Computed values

Compound & Space group & Case & experiment & Method & Remark & Result \\
\hline
Ca3Hf2S7 & I4/mmm, #139 & - & - & HSE06 & - & calculated minimum direct energy gap 1.661 eV; harmonic mean of the directional hole effective masses 0.632 m_e \\
LaPd2GeSb & P4/nmm & - & - & MACE-MPA-0 (machine-learned potential) & - & bulk modulus B 93 GPa \\
BaAl4O7 & C2/c, #15 & ε_[001] = +2.4%, uniaxial & - & rigid-ion Morse (force field) & - & strain energy 2.746 meV per atom; uniaxial tensile stress (negative in compression) 2.881 GPa \\
RbMgBiCl6 & P312, #149 & - & - & PBEsol+D3(BJ) & doubtful: it relaxed to a cell whose proportions differ from the given one's by over 8%; without LO-TO splitting & top zone-centre optical mode 311 cm⁻¹ \\
Zr4As3O & Cmmm & - & - & r2SCAN & - & formation energy -1.43 eV atom⁻¹ \\
BaSr2Ca3O6 & C2, #5 & - & - & HSE06 & - & volume 19.2 A^3/atom \\
LaV2B2 & I4/mmm, #139 & - & - & PET-OMat-S (machine-learned potential) & - & bulk modulus B 84 GPa \\
CrCu3 & I4/mmm, #139 & constrained to the CrAu3 lattice & - & HSE06 & - & density of states N(E) averaged over approximately E_F ± 0.4 eV 0.266 states/eV per atom; largest on-site spin moment 4.208 μB \\
CuMgAlSe3 & Cm, #8 & - & - & PBEsol & doubtful & harmonic mean of the directional hole effective masses 0.802 m_e \\
Zr2SnP & P6_3/mmc, #194 & - & - & PET-OMat-S (machine-learned potential) & without LO-TO splitting & top zone-centre optical mode 380 cm⁻¹ \\
NiAl4 & P3121 & - & - & SevenNet-l3i5 (machine-learned potential) & - & volume 15.8 A^3/atom \\
ZrSeTe & C2/m & - & - & r²SCAN+rVV10 & - & bulk modulus B 28 GPa \\
BiNS2F6 & Cmmm, #65 & strained +2.25% in shear between [100] and [010] & - & SevenNet-0+D3(BJ) (machine-learned potential) & doubtful: it relaxed to a cell whose proportions differ from the given one's by over 8% & strain energy -0.526 meV per atom; σ_shear -0.133 GPa \\
Ir2Rh4Al3Cd3 & Pmmm, #47 & - & - & PBEsol & - & bulk modulus B 191 GPa \\
C30H12O4 & P-1, #2 & under 6 GPa & C30H12O4 (P-1) at ambient pressure: volume 9.64 Å³/atom (100 K, diffraction) & rVV10 & - & volume 7.9 A^3/atom \\
PtPdGe2 & Pmn2_1, #31 & (001)-plane biaxial strain: +1.5%, cell clamped out of plane & - & rev-vdW-DF2 & - & calculated bandgap 0.00 eV \\
PdFeCl4 & I-4, #82 & spiral magnetic structure, 90° turn angle & - & WC & - & magnetic moment 0.00 μB per atom \\
ordered In0.625Al0.375P0.125Sb0.875 & Pmm2, #25 & constrained to the Ga5Al3PSb7 lattice & - & HSE06 & - & calculated bandgap 0.93 eV \\
C14H14N4O4 & P-1, #2 & biaxial ε_∥ = +3%, (001) plane & - & r²SCAN+rVV10 & doubtful & electron effective mass 2.92 m_e \\
MnCO3 & P2/c & spins up-up-down & MnCO3 (calcite, R-3c): ordered moment 5 μB (for Mn) & HSE06 & - & largest on-site spin moment 4.608 μB; energy relative to the ferromagnetically initialized state -6.794 meV per Mn atom \\
KMoOsO6 & P-31m, #162 & - & - & HSE06 & doubtful: a missing or small moment may come from starting with too little spin, or none & calculated bandgap 0.00 eV \\
Ga3AlBP5 & R3m, #160 & - & - & r2SCAN & - & formation energy -0.39 eV atom⁻¹ \\
La2NiGa10 & I4/mmm, #139 & biaxial ε_∥ = +2%, (100) plane & - & r2SCAN & - & density of states N(E) averaged over approximately E_F ± 0.4 eV 0.247 states/eV per atom; average in-plane normal stress (+ tensile, − compressive) 2.274 GPa \\
Ru3Pt & Imm2, #44 & - & - & r2SCAN & - & volume 13.9 A^3/atom \\